- indium monotelluride [Fm-3m], at 0.5 gigapascals: PBEsol volume 28.7 Å³/atom; vs observed: InTe (Fm-3m) at ambient pressure: volume 29.22 Å³/atom (diffraction)